Simulation summary

We ran r2SCAN+rVV10 with independent particles and HSE06's gap, where absorption reaches 1 per μm on Rb3Sb2Br9 (P-3m1) (on the r2SCAN+rVV10 structure) and found that its computed optical band gap is 2.37 eV. When Rb3Sb2Br9 (P-3m1) is measured, the optical gap is 2.48 eV (at an unstated temperature).

When paraelectric antimony sulphoiodide (r2SCAN+rVV10 optimized structure) is calculated with an optimally tuned hybrid with spin-orbit coupling, the computed band gap E_g is 2.28 eV. As measured, it has an optical gap of 1.95 eV (paraelectric, 300 K, optical absorption edge).

When pyrite ferrous disulfide is calculated with rVV10, the E_form is -0.54 eV/atom. Experiment gives it a formation enthalpy of -178.2 kJ/mol (pyrite, 298 K).

We ran GGA-PBE on ferrous aluminate spinel and found that its local spin moment on Fe is 3.16 Bohr magnetons.